CSe2 (space group #136); r2SCAN+rVV10; volume: 30.1 Å³/atom
YTlB2O6 (space group #148); mBEEF; volume: 11.8 Å³/atom
LaScSi (space group #139); r2SCAN; volume: 25.5 Å³/atom
cubic LaFeO3 (space group #221); WC (remark: doubtful); volume: 11.2 Å³/atom [experimental value: LaFeO3 (Pnma): volume = 12.14 Å³/atom (275 K, diffraction)]